DFT results

B2 FeSi by DFT-PBEsol -> calculated bandgap 0.0 eV [measured: FeSi (cubic, P213): band gap = 0.06 eV (approximate, below 100 K; gap closes at higher temperature)]
Ti2Sn [No. 139], +1.2% [001]/[100] shear strain by r²SCAN+SOC -> calculated bandgap 0.0 eV
Cs2Ag2Cd2Te3Se [No. 5] by r²SCAN+D3(BJ)-ATM -> calculated bandgap 1.4 eV
Cd5Hg3S8 [No. 156], -2% isotropic strain within the (0001) plane by r²SCAN50 -> calculated bandgap 3.7 eV
Ti2Si [No. 71] by mBEEF -> calculated bandgap 0.0 eV
Mg3ZnCd [No. 44] by rMS-RPBEl -> calculated bandgap 0.0 eV
Ca3SbIBr2 [P4/mmm] by DFT-PBEsol -> calculated bandgap 1.3 eV
BaPbMo2O8 [No. 82] by DFT-HSE06 -> calculated bandgap 4.4 eV
ZnSiSe3 [R-3] by HSEsol -> calculated bandgap 1.6 eV
WHfVO6 [No. 149] by DFT (LDA) (remark: not the ground state) -> calculated bandgap 0.0 eV
LaLuCo2Si2 [No. 74], uniaxial strain ∥ [100]: +2.4%, transverse dimensions constant by DFT-r2SCAN -> calculated bandgap 0.0 eV
zircon-type ScVO4 [I41/amd] by SCAN+rVV10 -> calculated bandgap 3.0 eV [measured: optical gap = 3.49 eV (77 K, lowest band of the luminescence excitation spectrum)]
LaMnSbO6 [No. 149] by DFT (LDA) -> calculated bandgap 1.4 eV
BaSe3 [No. 7] by DFT-HSE06 (remark: doubtful: it relaxed to a cell whose proportions differ from the given one's by over 8%) -> calculated bandgap 1.6 eV [measured: BaSe3 (P-421m): band gap = 1.6 eV (powder, optical absorption edge)]
CuScSe2 [No. 122] by DFT-r2SCAN -> calculated bandgap 1.3 eV
SrNiSi [No. 129], -0.5% isotropic strain within the (001) plane by DFT-PBEsol -> calculated bandgap 0.0 eV
In2Al2AsSb3 [No. 25], in the In2Ga2AsSb3 lattice by GW (G0W0 from PBEsol) -> calculated bandgap 0.8 eV
chalcopyrite MgSiAs2 [I-42d] by DFT-HSE06 -> calculated bandgap 1.8 eV [measured: optical gap = 1.83 eV (at an unstated temperature)]
Ba2LaNbO6 [No. 12], uniaxial [100] strain of -1% by DFT-HSE06 -> calculated bandgap 4.6 eV
Cd4SSe3 [No. 121] by DFT-PBEsol -> calculated bandgap 0.6 eV
Ba2SrCa3Mg6 [C2/m] by DFT-HSE06 -> calculated bandgap 0.0 eV
La2Si2O7 [C2/m], on the lattice of La2Ti2O7 by DFT-HSE06 -> calculated bandgap 6.0 eV
Pd4Te [No. 114] by DFT-PBEsol -> calculated bandgap 0.0 eV
RhIn [P63/mmc] by DFT-HSE06 -> calculated bandgap 0.0 eV
MgHf3C [No. 221] by DFT-r2SCAN -> calculated bandgap 0.0 eV
Mg2CuGaSe4 [I-42m] by evGW@r²SCAN -> calculated bandgap 2.3 eV
CdTa2O6 [No. 44] by r²SCAN+rVV10 -> calculated bandgap 3.2 eV
TiTa2Nb3 [No. 123], uniaxial strain ∥ [110]: +3%, transverse dimensions constant by DFT-HSE06 -> calculated bandgap 0.0 eV
SrHOBr [No. 186], in the SrHOCl lattice by DD-r²SCANH -> calculated bandgap 7.9 eV
WO3 [No. 57], uniaxial [100] strain of +1.5% by DFT-r2SCAN -> calculated bandgap 1.6 eV [measured: WO3 (P21/c): band gap = 2.7 eV (n-type)]
Ag3SnF7 [No. 8], at 2 GPa by DD-PBE0 -> calculated bandgap 4.1 eV
La2Br4ICl [Amm2] by r²SCAN+D4 -> calculated bandgap 2.8 eV